First-principles data

Formula  Symmetry  Case  Method  Remark  Result  measured
Heusler Cu2CoSn  -  -  r²SCAN  -  calculated density 8.99 g/cm^3; ΔE vs. competing phases 182 meV per atom; E_coh per atom 3.76 eV/atom; density of states at the Fermi level 0.24 per eV per atom  -
Ta3BC2  I4_1/amd  -  r²SCAN  -  shear modulus of elasticity 205.7 GPa; Young modulus 508 GPa  -
CoGaTaS5  Pnma  -  r²SCAN+rVV10  -  formation energy from the elements -0.79 eV/atom  -
nickelous oxide  P6_3/mmc  transition: Néel  HSE06 fit to orders, Monte Carlo  -  Néel temperature from HSE06 energy mapping 286 K  NiO (Fm-3m): Néel temperature = 520 K (approximate)
ZrCoPd2  P3m1  -  r²SCAN  the magnetic order is undecided  highest magnetic moment on any atom 1.20 Bohr magnetons; saturation magnetisation μ_0M_s 0.00 T; magnitude of the spin polarization at the Fermi level 0.00 %; energy of the lowest non-ferromagnetic order relative to the ferromagnetic state -1 meV per magnetic atom  -
Fe2MnAl  I4/mmm  (112) surface  r²SCAN  -  γ_surf 1.90 J/m2  -
Zr5O3  C2  -  r²SCAN  -  calculated density 6.66 g/cm^3; ΔE vs. competing phases 22 meV per atom; E_coh per atom 6.81 eV/atom; density of states at the Fermi level 0.26 per eV per atom  -
manganese diantimonide  Pa-3  -  r²SCAN  -  highest magnetic moment on any atom 3.59 Bohr magnetons; saturation magnetisation μ_0M_s 0.49 T; magnitude of the spin polarization at the Fermi level 31 %; energy of the lowest non-ferromagnetic order relative to the ferromagnetic state 22.7 meV per magnetic atom  MnSb2 (Pnnm): ordered moment = 2.7 μB (for Mn, 4 K, powder neutron diffraction)
K2MoO3(O2)  P1  ISPIN = 1  r²SCAN+rVV10  -  average volume per atom 15.9 Å³/atom  -
CsLiMgH4  P4/nmm  -  r²SCAN  -  formation energy from the elements -0.26 eV/atom  -
TcCo2B  Cmcm  double counting: fixed, bands: pbesol, kelvin: 600  PBEsol+DMFT at 600 K with a fixed double counting, paramagnetic  -  DMFT gap in the paramagnetic phase 0.0 eV; DMFT mass renormalization 1.62; DMFT Sommerfeld coefficient per mole of formula units 20.1 mJ/(mol K²); largest persistent on-site moment along one axis in the paramagnetic DMFT solution 0.41 Bohr magnetons; largest equal-time local moment ⟨m_z²⟩^(1/2) from dynamical mean-field theory (DMFT) 1.75 Bohr magnetons  -
LiFeRh2  Fm-3m  -  r²SCAN  -  highest magnetic moment on any atom 3.38 Bohr magnetons; saturation magnetisation μ_0M_s 0.00 T; magnitude of the spin polarization at the Fermi level 0.00 %; energy of the lowest non-ferromagnetic order relative to the ferromagnetic state -55 meV per magnetic atom  -